First-principles data

Task: estimate the sX-LDA result for orthorhombic GeSe (+0.5% uniaxial strain along [010]).
Answer: calculated energy band gap 1.2 eV
As measured, unstrained GeSe (Pnma) has a band gap of 1.08 eV (powder, optical reflectance).

Task: estimate the DFT (LDA) result for TaNS (R-3m).
Answer: calculated energy band gap 0.6 eV